zinc rhodium oxide (Zn2RhO4) in Imma, #74 by r²SCAN => density 6.48 g/cm³, energy above competing phases 53 meV/atom, cohesive energy 4.09 eV/atom, states at Fermi level 0.35 per eV per atom
Ti2PSe2 in P63mc, #186 by r²SCAN (remark: the magnetic order is undecided) => largest atomic moment 0.19 μB, magnetisation 0.02 T, size of the spin polarisation at Fermi level 18 %, lead of parallel spins over the best other order 0.0 meV per magnetic atom
barium oxide (BaO) in P63/mmc, #194 by GGA-PBEsol => formation energy -2.59 eV/atom; vs experiment: BaO (Fm-3m): formation enthalpy -133 kcal/mol, or -2.884 eV/atom (291 K)
zinc vanadium oxide (Zn3V5O15) in P-1, #2 by r2SCAN+U => bulk modulus 98 GPa
κ-Ga2O3 in Pna21, #33 by r²SCAN => shear modulus 77 GPa, Young's modulus 205 GPa; vs experiment: Ga2O3 (C2/m): shear modulus 79.9 GPa (single crystal, resonant ultrasound spectroscopy); Ga2O3 (Pna21): Young's modulus 256.1 GPa (film, (001) face, nanoindentation)
calcium yttrium zirconium sulfide (CaY2ZrS6) in C2/m, #12 by r²SCAN => electronic permittivity by r2SCAN 5.51
Mg32BeV7O40 in P4/m by r2SCAN+U (remark: the magnetic order is undecided) => net magnetic moment 0.04 μB/atom
cobalt beryllium silicide (Co2BeSi) in Fm-3m, #225 by r²SCAN => volume 9.4 Å³/atom
magnesium aluminum telluride (Mg5Al2Te8) in I-4m2, #119 by r2SCAN+rVV10 => shear modulus 15 GPa, Young's modulus 39 GPa
Hf15Ti47TaSi in Pm by r²SCAN => density 7.24 g/cm³, energy above competing phases 64 meV/atom, cohesive energy 5.11 eV/atom, states at Fermi level 0.94 per eV per atom
calcium nickel oxide (CaNi2O4) in Cmcm, #63 by r²SCAN (remark: the magnetic order is undecided) => net magnetic moment 0.29 μB/atom
Ir9(NH3)2(AsS)9 in P21 by HSE => calculated band gap 1.56 eV
Cu2ZnSiTe4 in Pc, #7 by r²SCAN => shear modulus 28 GPa, Young's modulus 72 GPa
wadeite-type K2Si4O9 by r2SCAN+rVV10 => net magnetic moment 0.00 μB/atom
barium technetium oxide (Ba4TcO6) in R-3c, #167 by HSE => calculated least direct gap 3.12 eV, calculated band gap with spin-orbit coupling 3.05 eV
Cd5Se4S in P3m1, #156, (11-20) surface plane by r2SCAN+rVV10 => surface energy 0.45 J/m2